HISS gives cubic Hf$_{3}$N$_{4}$ [I$\bar{4}$3d] (-3% uniaxial strain parallel to [110]) a cell volume per atom of 10.5 Å³ per atom. When unstrained Hf3N4 (I-43d) is measured, the volume is 10.75 Å³/atom (diffraction).
DFT (r2SCAN) predicts that cubic PdFe$_{4}$Hf [F$\bar{4}$3m] (remark: without LO-TO splitting) has a highest optical phonon frequency at Γ of 368 1/cm.
MACE-MPA-0 (machine-learned potential) gives SnHg3Se2Te2 [Fmm2] a lowest q = 0 optical phonon frequency ν$_{opt}$ (minus sign if imaginary) of 17.92 1/cm.
SevenNet-l3i5 (machine-learned potential) gives tetragonal Ag$_{2}$RbH$_{2}$F [I4/mmm] a cell volume per atom of 15.9 Å³ per atom.